First-principles data

optB88-vdW run on SnSc2 [P6_3/mmc, hexagonal] finished: volume = 22.3 Å³ per atom
DFT (LDA) run on Mg3AsCl3 [Pm-3m, cubic] finished: volume = 20.1 Å³ per atom
DFT-PBEsol run on ScAlB4 [Pmmm] finished: volume = 9.1 Å³ per atom
DFT-PBEsol run on MgSeO4 [I-4], -1.5% biaxial strain in the (001) plane finished: volume = 18.5 Å³ per atom
DFT (LDA) run on RbAgTiF6 [P312] finished: volume = 17.1 Å³ per atom
DFT (r2SCAN) run on TlGaMgSe2Te2 [C2, monoclinic] finished: volume = 31.0 Å³ per atom
HISS run on GeS2 [I-42d, tetragonal], (110) plane strained biaxially by -1.2% finished: volume = 23.7 Å³ per atom [measured: unstrained GeS2 (I-42d): volume = 22.88 Å³/atom (diffraction)]
PET-OMat-S (machine-learned potential) run on La2Cu2GeAl [P-6m2, hexagonal] finished: volume = 22.9 Å³ per atom
DFT (LDA) run on IrOI2 [Immm, orthorhombic] finished: volume = 23.0 Å³ per atom
DFT-PBEsol run on B1 AlN, -1.6% [111] uniaxial strain finished: volume = 8.2 Å³ per atom [measured: unstrained AlN (P63mc): volume = 10.43 Å³/atom (diffraction)]
DFT-PBEsol run on LaLu3N2Se2F2 [Cm], -0.5% biaxial strain in the (010) plane finished: volume = 18.3 Å³ per atom
MACE-MPA-0 (machine-learned potential) run on Pb5Ge2S5Se2 [R3m, rhombohedral] finished: volume = 25.9 Å³ per atom
DFT-PBEsol run on HfAg2Cl6 [R-3, rhombohedral] finished: volume = 24.3 Å³ per atom
DFT-PBEsol run on In2Al5As5Sb2 [R3m] finished: volume = 26.0 Å³ per atom
DFT (r2SCAN) run on NbAlO4 [Cmmm, orthorhombic], (100) plane strained biaxially by +1% finished: volume = 10.5 Å³ per atom
MACE-MPA-0 (machine-learned potential) run on Ta6AlGa [Pm-3] finished: volume = 17.0 Å³ per atom